formula & symmetry & system & observed & method & theoretical Eg [eV] \\
\hline
Bi3SbTe6 & R3m & - & - & HSE03 & 0.55 \\
InAl7N8 & Cm & - & - & PBEsol+D3 & 2.60 \\
PtTiS4 & P2/m & - & - & HSEsol & 1.01 \\
magnesium titanate & R-3 & keeping the MgSiO3 lattice & unstrained MgTiO3 (geikielite, R-3): band gap = 3.7 eV & DFT-PBEsol & 3.69 \\
SnZnO2 & P4mm & pressurized to 6 GPa & - & B3LYP & 1.88 \\
cubic zirconium nitride & - & +4.5% equibiaxial strain in (110), other strain components zero & unstrained ZrN (NaCl type, Fm-3m): band gap = 0 eV (a metal, no gap) & DFT-PBEsol & 0.00 \\
GeBi2SeTe3 & - & sheet & - & PBE0@PBE & 1.02 \\
ScGe2SbTe5 & P3m1 & pressurized to 0.5 GPa & - & SCAN & 0.32 \\
Ru8CuAl7 & I4/mmm & +1.5% biaxial strain in the (001) plane, other dimensions held & - & DFT-r2SCAN & 0.00 \\
CrMoO6 & Amm2 & - & - & TPSS & 1.48 \\
ordered Ga0.25Al0.75N & P-43m & sheared by +5.4% between the [001] and [110] axes & Ga0.25Al0.75N (alloy, wurtzite, P63mc): band gap = 5.25 eV (film, 300 K, deep-UV photoluminescence) & PBEsol0 & 5.00 \\
lead hafnate & I4/m & - & PbHfO3 (perovskite, Pbam): band gap = 3.4 eV (optical measurement) & r²SCANh & 3.54 \\